(NO2)8TaSb7F48 [Immm] | optB86b-vdW | ρ<sub>calc</sub>: 3.48 g/cm3 | energy relative to competing phases: -8 meV per atom
Nb<sub>5</sub>Sb<sub>4</sub> [I4/m] | r2SCAN+rVV10 | net magnetization: 0.00 μB/atom
Bi24CuSb7Te48 [Cm] | r2SCAN+rVV10 | formation enthalpy: -0.17 eV per atom
P<sub>4</sub>O<sub>6</sub> [P2<sub>1</sub>/m] | DFT-HSE06 | calculated E<sub>gap</sub>: 4.82 eV
NdSbSe [Pnma] | DFT-r2SCAN | elongation of the Wulff polyhedron: 1 | flatness of the equilibrium crystal shape: 1.021 | surface area fraction of the dominant form on the equilibrium crystal shape: 36 % | area-weighted mean surface energy from the Wulff construction: 0.60 J/m^2 | energy of formation of a 5 nm nanocrystal: -1.499 eV per atom | ECS sphericity: 0.93
marcasite-type RuSb<sub>2</sub> | DFT-HSE06 | calculated E<sub>gap</sub>: 0.49 eV; vs experiment: band gap 0.33 eV (electrical transport)
ZnMg<sub>2</sub>S<sub>3</sub> [Cc], lithium atom occupying a magnesium lattice site | r2SCAN, against HSE06's band edges | depth of the defect's deepest level from the nearer band edge: 0.98 eV | acceptor transition level relative to the valence band maximum: 0.98 eV
eta-Zn<sub>2</sub>Mg, (10-10) surface plane | DFT-r2SCAN (remark: on (10−10), C next to Mg, H to Mg and Zn) | dissociative adsorption barrier of gas-phase CH<sub>4</sub> (r2SCAN): 1.602 eV | TS energy for CH<sub>4</sub> bond scission calculated with the r2SCAN meta-GGA: 1.60 eV
ScSb7(PO4)8 [Cm] | G0W0 with spin-orbit coupling | calculated E<sub>gap</sub>: 6.18 eV
In<sub>7</sub>Au<sub>4</sub>Ca<sub>3</sub> [C2/m] | DFT-r2SCAN | cell volume per atom: 23.6 Å^3/atom
Ga<sub>3</sub>BN<sub>4</sub> [Cm] | derived from a search for surface states (r2SCAN) | bulk bandgap retention at the surface with a semilocal functional: 84 %
Zr<sub>3</sub>MgN<sub>4</sub> [Pm-3m] | DFT-r2SCAN | modulus of rigidity (G): 176 GPa | elastic modulus: 426 GPa